Simulation summary

PtFe4Hf (space group F-43m, no. 216) (FM configuration) was studied in PBEsol, where its atomic volume equals 12.8 A^3/atom.

CdHg3Se2Te2 (space group Cmm2) was studied in r2SCAN, where its atomic volume equals 32.4 A^3/atom.

Within GAM, UCs2Se4 (space group I4/mmm, no. 139) is found to have an atomic volume of 40.4 A^3/atom.

Ti8W (space group I4/mmm, no. 139) was studied in PET-OMat-S (machine-learned potential), where its atomic volume equals 17.1 A^3/atom.

Zn3Be2S5 (space group R3m, no. 160) (at 2.5 gigapascals) was studied in SevenNet-0 (machine-learned potential), where its atomic volume equals 17.3 A^3/atom.

Within HSE06, Ba3SiO (space group Pm-3m, no. 221) is found to have an atomic volume of 30.7 A^3/atom.

SnTeS4 (space group P-1, no. 2) was studied in r2SCAN+D3(BJ), where its atomic volume equals 23.8 A^3/atom.

CuK2C2O6 (space group Fdd2, no. 43) was studied in CHGNet 0.3.0 (machine-learned potential), where its atomic volume equals 15.0 A^3/atom. As measured, it has a volume of 14.11 Å³/atom (diffraction).

Ru3CoSc4C8 (space group I-42m, no. 121) was studied in HSE06, where its atomic volume equals 11.1 A^3/atom.

Within PET-OMat-S (machine-learned potential), Ag3VO4 (space group I-42m) is found to have an atomic volume of 15.9 A^3/atom. As measured, Ag3VO4 (C2/c) has a volume of 14.55 Å³/atom (153 K, diffraction).

GaPu (space group Pm-3m, no. 221) was studied in PBEsol, where its atomic volume equals 21.1 A^3/atom.

BeSnPSb (space group Cc) was studied in PBE0, where its atomic volume equals 23.3 A^3/atom.

SbTeSe4 (space group P2/m, no. 10) was studied in r2SCAN+D3(BJ), where its atomic volume equals 26.8 A^3/atom.

MoMg2O5 (space group Cmcm, no. 63) (at 5 gigapascals) was studied in r2SCAN, where its atomic volume equals 11.4 A^3/atom.

Within SevenNet-l3i5 (machine-learned potential), TaLaMg2O6 (space group R-3, no. 148) is found to have an atomic volume of 13.1 A^3/atom.

Within PBEsol, brannerite-type zinc metavanadate (space group C2/m, no. 12) (-2% [001] uniaxial strain) is found to have an atomic volume of 10.8 A^3/atom. As measured, unstrained ZnV2O6 (C2) has a volume of 11.07 Å³/atom (diffraction).

AgAuBr6 (space group P312, no. 149) was studied in r2SCAN, where its atomic volume equals 27.8 A^3/atom.

Cs3Rb2CuBiSb (space group R3m) (at 2 GPa) was studied in CHGNet 0.3.0 (machine-learned potential), where its atomic volume equals 37.4 A^3/atom.

Within HSE06, Ga2Al2ScN5 (space group I-4m2, no. 119) (+0.5% (001) biaxial strain) is found to have an atomic volume of 11.6 A^3/atom.

Within r2SCAN+rVV10, Sn3TiS7Te (space group P3m1, no. 156) is found to have an atomic volume of 23.3 A^3/atom.

Au5Pt3 (space group Cmmm, no. 65) was studied in PBEsol, where its atomic volume equals 16.2 A^3/atom.

Within SevenNet-0 (machine-learned potential), Ti3ZrGe2 (space group Fmm2, no. 42) (+1.6% [100] uniaxial strain) is found to have an atomic volume of 17.7 A^3/atom.

Within PBEsol, silicon dioxide (space group Cc, no. 9) is found to have an atomic volume of 15.5 A^3/atom. Experiment gives it a volume of 14.74 Å³/atom (diffraction).

Within PBEsol, potassium hexafluorostannate(IV) (space group Fm-3m, no. 225) is found to have an atomic volume of 16.9 A^3/atom.

Ga2InTeSe2 (space group P3m1, no. 156) (at 1.5 gigapascals) was studied in MACE-MPA-0+D3(BJ) (machine-learned potential), where its atomic volume equals 26.7 A^3/atom.

TiZrThO6 (space group Cm, no. 8) (+1.6% [100] uniaxial strain) was studied in r2SCAN+rVV10, where its atomic volume equals 13.8 A^3/atom.

ZnCdMg2O4 (space group P3m1, no. 156) was studied in PBEsol, where its atomic volume equals 12.9 A^3/atom.

Within PBEsol, Ga5MnFe4 (space group P4/mmm, no. 123) is found to have an atomic volume of 12.0 A^3/atom.

BaSr3O4 (space group Cmmm) was studied in PBEsol, where its atomic volume equals 17.9 A^3/atom.

Bi3Zn4Cs (space group P4/mmm, no. 123) was studied in r2SCAN, where its atomic volume equals 29.9 A^3/atom.

Mo8Ta (space group I4/mmm, no. 139) was studied in EAM (force field), where its atomic volume equals 15.8 A^3/atom.

Ca2Sr2Sb2Se (space group I4/mmm, no. 139) was studied in PET-OMAD-S (machine-learned potential), where its atomic volume equals 33.8 A^3/atom.